Formula	Symmetry	Case	Functional	Remark	Result	measured
IrV$_2$O$_7$	C2/c	-	PET-MAD, harmonic, on a structure that the potential relaxed and DFT didn't	-	lowest optical phonon at Γ (negative if imaginary) by a learned potential 122 cm⁻¹; highest phonon at Γ without the LO shift by a learned potential 894 cm⁻¹; lowest phonon among the waves that double the cell (negative if imaginary) by a learned potential 48 cm⁻¹; most imaginary phonon (negative, or 0 if there is none) by a learned potential 0 cm⁻¹; top of the phonon spectrum by a learned potential 911 cm⁻¹; mean phonon frequency by a learned potential 400 cm⁻¹	-
Ca$_3$Fe$_2$B$_4$C$_4$AsP	Aea2	-	PBEsol	-	volume 12.1 Å³/atom	-
GaAl$_2$BN$_4$	P2$_1$	-	r²SCAN	-	formation energy -1.27 eV/atom	-
Sb$_2$Se$_3$	Cmce	-	SCAN	-	formation energy -0.23 eV/atom	Sb2Se3 (Pnma): formation enthalpy = -128 kJ/mol, or -0.265 eV per atom (at 298.15 K, by direct synthesis calorimetry)
V$_8$WGe	Amm2	-	r²SCAN	-	formation energy -0.13 eV/atom	-
Ca$_3$Fe$_4$Sn$_{13}$	Pm$\bar{3}$n	-	LDA	-	net magnetic moment 0.00 μB/atom	-
CuZn$_3$Fe$_8$O$_{16}$	P$\bar{4}$m2	-	r2SCAN+U	-	formation energy -1.62 eV/atom	-
Co2ZnSi	Fm-3m	(110) surface	r²SCAN	-	surface energy 1.81 J/m2	-
LiMnRhO$_4$	P4$_1$22	element: Li	HSE06	-	mean binding energy of the Li 4.85 eV; mean voltage for removing all the Li 4.85 V; swelling with the Li, against the emptied crystal -0.3 %; calculated band gap with all the Li removed 1.56 eV	-
In$_3$Ti$_2$S$_8$	Imm2	-	r²SCAN	-	formation energy -1.07 eV/atom	-
La$_2$ZnNiS$_5$	Pnma	-	r2SCAN+rVV10	-	net magnetic moment 0.00 μB/atom	-
PdCrSe$_3$	P3	-	r2SCAN+rVV10	the magnetic order is undecided	net magnetic moment 0.60 μB/atom	-
CuP$_2$	P2$_1$/c	-	r2SCAN+rVV10	-	calculated band gap 0.97 eV	band gap = 1.51 eV (optical absorption edge at room temperature)
TlAuSe	Pmma	-	HSE06 with spin-orbit coupling	-	excess of the least direct gap over the band gap by HSE06 with spin-orbit coupling 0.36 eV; narrowing of HSE06's band gap by spin-orbit coupling 0.21 eV	-
CrFeGe	P4/mmm	-	r²SCAN	-	density 7.12 g/cm³; energy above competing phases 92 meV/atom; cohesive energy 3.96 eV/atom; states at Fermi level 0.44 per eV per atom	-
ScCr$_2$Si$_2$	I4/mmm	-	r²SCAN	-	density 4.35 g/cm³; energy above competing phases 4 meV/atom; cohesive energy 4.54 eV/atom; states at Fermi level 0.45 per eV per atom	-